Computed values

HSE06 hybrid DFT gives FeNiCu2 (I-4m2, No. 119) a mean atomic volume of 11.8 Å^3/atom.

HSE06 hybrid DFT gives La3PSeS (C2) a density of electronic states g(E) within roughly 0.4 eV on either side of the Fermi level of 0.367 states/eV per atom and a maximum phonon frequency at Γ (simulation cell) of 275.0 cm⁻¹.

DFT (PBEsol) predicts that HfTaTi2N4 (I4/mmm) has a compression modulus of 309 GPa.

SevenNet-0+D3(BJ) (machine-learned potential) gives RbK4AgSb2 (R-3m, No. 166) (remark: without LO-TO splitting) an ω_max(Γ) of 188 cm⁻¹.

HSE06 hybrid DFT predicts that Sr2CaPbTe4 (P2/m, No. 10) has a calculated band gap of 2.77 eV.

r2SCAN meta-GGA predicts that Cd3HgS2Se2 (R3m) has a lattice parameter along the a axis of 4.256 Å, a lattice constant c of 41.68 Å, a mass density of 5.790 g/cc and a mean NN distance of 2.588 Å.

HSE06 hybrid DFT predicts that Ag2Al (C2/m, No. 12) has a density of electronic states g(E) within roughly 0.2 eV on either side of the Fermi level of 0.226 states/eV per atom.

r²SCAN+D3(BJ) predicts that Al2SeSH2 (P1, No. 1) (remark: doubtful: the cell and its end members may not have kept one structure) has a ΔH_mix relative to AlSeH (P1) and AlSH (P1) of 2.898 meV/atom.

OFR2 gives Zr2AuGa (Pmmm) a calculated band gap of 0.00 eV.

DFT (PBEsol) gives half-Heusler TaPtGa an average electron effective mass of 0.19 m₀.

PET-OMAD-S+D3(BJ) (machine-learned potential) predicts that HfSSe (P3m1) (-2% biaxial strain in the (0001) plane) has a strain energy per atom of 7.670 meV/atom and a half-trace of the in-plane stress tensor (compression negative) of -2.970 GPa.

rev-vdW-DF2 gives WCl6 (R-3, No. 148) (at 8 GPa) (remark: without LO-TO splitting) an ω_max(Γ) of 434 cm⁻¹. When WCl6 (R-3) at ambient pressure is measured, the highest zone-centre phonon is 409 cm⁻¹ (powder, 295 K, FT-Raman).